First-principles data

CrOCl (Pmmn)
functional: PBE
lattice parameter b: 3.888 Å
lattice constant c: 8.830 Å
measured: b = 3.864 Å (on the paper's own axes)

BaLa2In2Se7 (Pbam)
functional: PBEsol
lattice parameter b: 12.796 Å

CrB-type NiB
functional: r2SCAN
lattice parameter b: 7.309 Å
measured: a = 2.925, b = 7.396, c = 2.966 Å (diffraction, on the paper's own axes)

inverse spinel MgFe2O4 (Imma)
functional: PBEsol
lattice parameter b: 5.953 Å
lattice constant c: 8.200 Å

Cs2CO3 (P21/c)
functional: PBEsol
lattice parameter b: 10.293 Å
lattice constant c: 8.022 Å
interaxial angle β: 96.27 deg

GdSi (Pnma)
functional: r2SCAN
lattice parameter b: 3.880 Å
lattice constant c: 5.765 Å
measured: a = 7.973, b = 3.858, c = 5.753 Å (diffraction, on the paper's own axes)

monoclinic B2S3 (P21/c)
functional: HSE06
lattice parameter b: 10.883 Å
lattice constant c: 19.370 Å
interaxial angle β: 91.87 deg

CsYCdSe3 (Cmcm)
functional: r2SCAN
lattice parameter b: 16.117 Å
lattice constant c: 11.168 Å
measured: a = 4.239, b = 15.819, c = 11.064 Å (153 K, diffraction, on the paper's own axes)